DFT results

Crystal; Space group; System; experiment; Theory; Remark; Result
Sn4Se5S3; Cm, no. 8; 2D form, 1 ML; -; DFT-PBE; doubtful: it includes the strain energy of another functional's geometry; formation energy -0.4 eV/atom
CoNi2Si6; I4/mmm; (100) surface, 5.7 Å film; -; DFT-PBEsol; -; density of states within about 0.2 eV of the Fermi level 0.535 states/eV per atom
TiOsP; P31m; neutral Os vacancy, 27-atom cell, from the pure elements; -; DFT-r2SCAN; -; formation energy 0.6 eV
rock-salt PbTe(001) surface; Fm-3m, no. 225; 12.9 Å thin film; -; DFT-PBE; doubtful: it includes the strain energy of another functional's geometry; surface energy 0.1 J/m2
Pt4S4TeSe3; -; Ga substituting for Pt (next to 3 S and 3 Se) in a sheet, 25% Ga; -; DFT-PBE; doubtful; work function 6.2 eV
SnSSe; P3m1, no. 156; neutral S vacancy defect (Vac_S) (site 2 of 2), supercell size: 24 atoms; SnSSe (alloy, P-3m1): band gap = 1.59 eV (nanostructure, diffuse reflectance); HSE06@PBE; -; "calculated widest gap near the Fermi level 1.095 eV; calculated gap between filled and empty levels 1.095 eV"
ZnTiAs2S8; C2, no. 5; 2D form, thickness of 2 layers; -; DFT-r2SCAN; -; calculated smallest direct gap 0.626 eV
Cu3Au-type Pt3Ni; -; neutral antisite Ni on the Pt sublattice (Ni_Pt), supercell size: 32 atoms; -; DFT-PBE; doubtful; net spin moment of the cell 0.000 μB
NiFe(11-20) surface; R-3m, no. 166; 3.8 Å thin film; -; DFT-r2SCAN; -; magnetic moment 1.9 μB/atom
SnSiGe2; P-4m2, no. 115; -; -; DFT-r2SCAN; -; "lattice constant a 4.110 Å; lattice constant c 5.864 Å"
WMo3SSe7; Cm, no. 8; -; -; r2SCAN+D3(BJ); -; "lattice constant a 13.07 Å; lattice constant b 3.288 Å; lattice constant c 11.38 Å; density 7.247 g/cm³; mean distance to the nearest neighbour 2.494 Å; β of the conventional cell 98.21 °"
beta-Ag2Te(010) surface; -; 8.8 Å thin film; -; DFT-PBEsol; -; work function 4.7 eV
O'3-NaNiO2(100) surface; -; 5.0 Å thin film; -; DFT-PBEsol; doubtful: the cells may differ in a second way, such as a distortion that only some of them made, so their differences needn't come from the stated change; largest spin moment on one atom 0.616 μB
In2Ga2As3Sb; R3m; Sn substituting for Ga (next to 3 As and 1 Sb), 25% Sn; -; DFT-PBE; -; density of states within about 0.4 eV of the Fermi level 0.142 states/eV per atom
TiNiSi4; R-3m; (11-20) surface, 7.3 Å film; -; DFT-PBEsol; -; work function 4.6 eV
Nb3W2Mo(11-20) surface; P3m1, no. 156; 9.1 Å thin film; -; DFT-PBE; -; work function 4.5 eV
InAlO3; Cm, no. 8; -; -; DFT-PBEsol; -; "shear modulus (Hill average) 51.10 GPa; Young's modulus (Hill average) 139.6 GPa; highest zone-centre vibration of the computed cell 768.8 cm⁻¹; hole mass (harmonic mean over directions) 2.755 m_e"
ScAlGa6O12; P1; -; -; DFT-PBEsol; -; "calculated widest gap near the Fermi level 2.434 eV; calculated gap between filled and empty levels 2.434 eV"
KNa2Cl3; Immm; (010) surface, 14.8 Å film; -; DFT-HSE06; -; calculated band gap 6.2 eV
B2 RuTi(110) surface; -; 10.9 Å thin film; -; DFT-PBE; -; surface energy 2.6 J/m2
InTe; -; Hg substituting for In in a sheet, 1 in 18; -; PET-OMat-S (machine-learned potential); -; substitution energy 0.7 eV
Bi2Sb2SeSTe4; -; Sn substituting for Sb (site 2 of 2) in a sheet, 1 in 4; -; PBEsol+D3; doubtful: it includes the strain energy of another functional's geometry; substitution energy -0.1 eV
In; I4/mmm; (100) surface, 15.4 Å film; -; DFT-r2SCAN; doubtful; density of states within about 0.2 eV of the Fermi level 0.360 states/eV per atom
BiSb3I12; R3, no. 146; -; -; AM05; -; hole mass (harmonic mean over directions) 1.533 m_e
Al2NP; R3m, no. 160; -; -; DFT-PBE; without LO-TO splitting; highest zone-center phonon 632 cm-1
PtCuSn2(10-10) surface; P-3m1, no. 164; 14.2 Å thin film; -; DFT (LDA); -; density of states within about 0.2 eV of the Fermi level 0.404 states/eV per atom
SiGe3C4; P-43m, no. 215; -; -; DFT (LDA); doubtful: it includes the strain energy of another functional's geometry; energy of mixing from SiC and GeC in the F-43m structure 5.109 meV/atom
HfSn2S5Se; Cm; sheet, 1 layer; -; DFT (LDA); doubtful: it includes the strain energy of another functional's geometry; formation energy -0.8 eV/atom
AlCu(11-20) surface; R-3m, no. 166; 8.3 Å thin film; -; DFT-PBE; -; work function 4.5 eV
CaF2-type CoSi2; -; Pt substitutional on Co (Pt_Co), 1/8 substitution; -; vdW-DF-cx; -; density of states within about 0.4 eV of the Fermi level 0.321 states/eV per atom
Heusler MnNi2Ge(110) surface; Fm-3m, no. 225; 8.2 Å thin film; -; DFT (LDA); -; work function 4.5 eV
MgSiO3; C2/m, no. 12; -; "MgSiO3 (Pbca): Poisson's ratio = 0.215 (295 K, Voigt-Reuss-Hill average of measured elastic constants); MgSiO3 (bridgmanite, Pnma): longitudinal speed of sound = 10.94 km/s; MgSiO3 (enstatite, Pbca): Debye temperature = 731 K (from elastic constants, from room-temperature mean sound velocity); MgSiO3 (enstatite, orthorhombic pyroxene): shear modulus = 75.7 GPa (298 K, isotropic average); MgSiO3 (perovskite, Pnma): transverse speed of sound = 6.53 km/s (298 K); MgSiO3 (phase not stated): Young's modulus = 90 GPa (ceramic)"; SevenNet-l3i5 (machine-learned potential); -; "shear modulus (Hill average) 79.33 GPa; Young's modulus (Hill average) 194.6 GPa; Poisson's ratio (Hill average) 0.227; longitudinal speed of sound in a polycrystal 8.340 km/s; transverse speed of sound in a polycrystal 4.959 km/s; elastic Debye temperature 750.5 K"